## MgNpRuO₆ in #102
r2SCAN results
V/N: 12 Å³ per atom

## AgAsSe3 in P21/c, no spin
r²SCAN+rVV10 results
V/N: 26 Å³ per atom

## Ta₂Ge in #140
r2SCAN results
V/N: 17 Å³ per atom

## Cu5InTe4 in P1
r²SCAN+rVV10 results
V/N: 23 Å³ per atom

## YbCd₇Al₄As₄S₈ in #160
r²SCAN+rVV10 results
V/N: 24 Å³ per atom

## NiCoTe₃ in #141
r²SCAN+rVV10 results
V/N: 22 Å³ per atom

## SrIn2WTe6 in P-3m1
r2SCAN results
V/N: 33 Å³ per atom

## TiW3Si2 in Fdd2
r2SCAN results
V/N: 15 Å³ per atom

## MoF₃ (molybdenum(III) fluoride) in #167
r²SCAN+U+rVV10 results
V/N: 14 Å³ per atom
lab value: volume = 14.10 Å³/atom (diffraction)

## ScCoNi3As4 in P63/mmc
r²SCAN+rVV10 results
V/N: 15 Å³ per atom

## ZrTiVMn₃ in #164
r2SCAN results
V/N: 15 Å³ per atom

## Ca₂Sc₂O₅ in #55
r2SCAN results
V/N: 12 Å³ per atom

## SrB₂O₃(OH)₂ in #157
r²SCAN+rVV10 results
V/N: 8 Å³ per atom

## ZnB4Sb3 in P1
r²SCAN+rVV10 results
V/N: 18 Å³ per atom

## Cu₂HfRuS₅ in #1, treated as non-magnetic
r²SCAN+rVV10 results
V/N: 18 Å³ per atom

## Ag₃GaI₄ in #8
r²SCAN+rVV10 results
V/N: 33 Å³ per atom

## CeLu₂MgN₄ in #65
r2SCAN results
V/N: 14 Å³ per atom

## NiRh2Sb3 in R-3c
r²SCAN+rVV10 results
V/N: 18 Å³ per atom

## Ti₃PtP₂ in #31
r²SCAN+rVV10 results
V/N: 14 Å³ per atom

## ReSi₂O₆ in #162
r2SCAN results
V/N: 9 Å³ per atom

## BiFe₁₂O₁₉ in #40
r²SCAN+U results
V/N: 11 Å³ per atom

## K₂BaGd₂O₅ in #160
r2SCAN results
V/N: 18 Å³ per atom

## Sc₂TiS₄ in #227
r2SCAN results
V/N: 22 Å³ per atom

## CuCoSe₂ in #160
r²SCAN+rVV10 results
V/N: 20 Å³ per atom

## Hf₂TiN₄ in #12
r2SCAN results
V/N: 11 Å³ per atom

## RuRhInSb₄ in #9
r²SCAN+rVV10 results
V/N: 23 Å³ per atom

## Mn₂Pd₃ in #139
r2SCAN results
V/N: 15 Å³ per atom

## MgRh in #4, treated as non-magnetic
r2SCAN results
V/N: 16 Å³ per atom
lab value: MgRh (Pm-3m): volume = 14.88 Å³/atom (diffraction)

## Mn₂Cu₂C in #164
r2SCAN results
V/N: 11 Å³ per atom

## CoPt in #194
r2SCAN results
V/N: 13 Å³ per atom
lab value: CoPt (P4/mmm): volume = 13.34 Å³/atom (diffraction)

## SnSiF in P-1
r²SCAN+rVV10 results
V/N: 21 Å³ per atom

## Sr₅GeAs₂ in #62
r2SCAN results
V/N: 39 Å³ per atom